B1 aluminium nitride by PBEsol -> static permittivity 18.1 [expt.: AlN (wurtzite, P63mc): static permittivity 9.14 (quoted from earlier experiment)]
rhombohedral AcNaTe₂ in R3̄m by r2SCAN+D3(BJ) -> static permittivity 13.0
Ag3TiF7 in R3m, +2% uniaxial strain along [11-20], other dimensions held by r2SCAN -> static permittivity 9.7
rhombohedral In₃AlO₆ in R3 by r2SCAN -> static permittivity 12.4
rhombohedral Zn₃CdSeTe₃ in R3m, at a pressure of 4 GPa by PBEsol (remark: doubtful) -> static permittivity 10.6
tetragonal VCu₂NaSe₄ in P4̄2m by PBEsol (remark: doubtful) -> static permittivity 6.9
rhombohedral LaAsO₃ in R3m by PBEsol -> static permittivity 8.4
cubic TiZrBa₂O₆ in Fm3̄m, -1.5% axial strain in the [111] direction by r2SCAN -> static permittivity 104.1
PbGe2Te3 in Cm, -2% biaxial strain in the (001) plane by r2SCAN (remark: doubtful) -> static permittivity 48.5
h-yttrium indate by PBEsol -> static permittivity 13.3 [expt.: static permittivity 10 (295 K, impedance spectroscopy)]
tetragonal Bi₂Ca₂RbCs in P4mm by BLYP (remark: doubtful) -> static permittivity 14.0
rutile germanium(IV) oxide in P4₂/mnm by LDA -> static permittivity 13.3 [expt.: static permittivity 14.5 (single crystal, in the basal plane, infrared reflectance)]